With SevenNet-0 (machine-learned potential), we obtain for AgInGe$_{2}$O$_{6}$ (R3, No. 146) a cell volume per atom of 11.1 Å³ per atom.
With PBEsol, we obtain for rock-salt TiC (Fm-3m) a cell volume per atom of 9.9 Å³ per atom. In the lab, it shows a volume of 10.13 Å³/atom (diffraction).
Calculations on Rb2ZrCl2I4 (C2/m) (+1.5% biaxial strain in the (001) plane) with PET-OMAD-S (machine-learned potential) yield a cell volume per atom of 37.5 Å³ per atom.
With PET-OMAD-S (machine-learned potential), we obtain for Mo$_{2}$WAl (P4/mmm, No. 123) a cell volume per atom of 15.2 Å³ per atom.
With GFN1-xTB (tight binding), we obtain for WZrS$_{2}$Se$_{2}$ (P3m1, No. 156) (+0.8% biaxial strain in the (0001) plane) (remark: doubtful: it relaxed to a cell whose proportions differ from the given one's by over 8%) a cell volume per atom of 20.3 Å³ per atom.
Calculations on MgLaIrGe$_{2}$ (I-4m2, No. 119) with LDA yield a cell volume per atom of 18.7 Å³ per atom.
With r²SCAN, we obtain for Ga$_{5}$Al$_{3}$N$_{8}$ (R3m, No. 160) a cell volume per atom of 11.0 Å³ per atom.
Calculations on FrCsIn$_{2}$S$_{4}$ (C2, No. 5) with PET-MAD-S 1.6 (machine-learned potential) yield a cell volume per atom of 35.6 Å³ per atom.